Al3RbF10 (P4/mbm, No. 127) | PBEsol, harmonic | lowest optical phonon at Γ (negative if imaginary) by PBEsol -11 cm⁻¹ | highest phonon at Γ without the LO shift by PBEsol 750 cm⁻¹ | lowest phonon among the waves that double the cell (negative if imaginary) by PBEsol -36 cm⁻¹ | most imaginary phonon (negative, or 0 if there is none) by PBEsol -36 cm⁻¹ | top of the phonon spectrum by PBEsol 786 cm⁻¹
ScNbO4 (P21/c) | r2SCAN | density 4.70 g/cm³ | energy above competing phases 38 meV/atom | cohesive energy 6.96 eV/atom
Fe3As2P4 (Pnnm, No. 58) | r2SCAN | bulk modulus 173 GPa
RhScGe (Pnma, No. 62) | r2SCAN | density 7.34 g/cm³ | energy above competing phases -61 meV/atom | cohesive energy 5.50 eV/atom | states at Fermi level 0.34 per eV per atom
Rb3P (Fm-3m, No. 225) | r2SCAN | volume 36 Å³/atom
CrB-type NiZr | PBE | net moment 0.0 μB/atom
GeH4 (I-43m, No. 217) | r2SCAN+D4, harmonic | lowest optical phonon at Γ (negative if imaginary) by r2SCAN 192 cm⁻¹ | highest phonon at Γ without the LO shift by r2SCAN 2166 cm⁻¹ | lowest phonon among the waves that double the cell (negative if imaginary) by r2SCAN -12 cm⁻¹ | top of the phonon spectrum by r2SCAN 2193 cm⁻¹
Tl3MoCl5 (C2) | r2SCAN+U+rVV10 | net moment 0.0 μB/atom
MnF3 (C2/c) | r2SCAN+U | density 3.67 g/cm³ | energy above competing phases -92 meV/atom; vs experiment: density = 3.701 g/cm³ (monoclinic, VF3 type, powder, 291 K, X-ray diffraction)
Sr2Cl3 (P42/mcm), no spin | r2SCAN | energy of formation -2.5 eV/atom
PaGaCl6 (R3, No. 146) | r2SCAN | net moment 0.0 μB/atom
MgLaBaSbO6 (P2_1/m, No. 11) | r2SCAN | net moment 0.0 μB/atom
MnCs5O4 (P-1, No. 2) | r2SCAN | volume 27 Å³/atom
Cu2Nd2O5 (Pbam, No. 55) | r2SCAN (remark: 4f moments left out) | net moment 0.0 μB/atom
W2VNaO8 (P2/c, No. 13) | r2SCAN+U | largest atomic moment 1.49 μB | magnetisation 0.00 T | lead of parallel spins over the best other order -30 meV per magnetic atom
K2CdSn4 (I-42m) | HSE06 | calculated band gap 1.0 eV
Ni2LaB6 (Immm, No. 71) | r2SCAN | energy of formation -0.4 eV/atom
BiBaNa (Pnma, No. 62) | r2SCAN+rVV10 | density 5.66 g/cm³ | energy above competing phases -75 meV/atom | cohesive energy 2.93 eV/atom
CuPbF8 (C2/m, No. 12) | r2SCAN | volume 13 Å³/atom
Cr3Mg4O13 (P-43m, No. 215) | r2SCAN+U | energy of formation -2.1 eV/atom
CoKO2 (P2_1/c, No. 14) | r2SCAN+U | volume 16 Å³/atom; vs experiment: CoKO2 (P4/nmm): volume = 14.36 Å³/atom (diffraction)
Al3Rh4Sc (I4/mmm, No. 139) | r2SCAN | volume 14 Å³/atom
GaYCs2Br6 (R-3, No. 148) | r2SCAN+rVV10 | calculated band gap 3.4 eV
CdBaAsF (P4/nmm, No. 129) | r2SCAN | density 6.08 g/cm³ | energy above competing phases -20 meV/atom | cohesive energy 3.81 eV/atom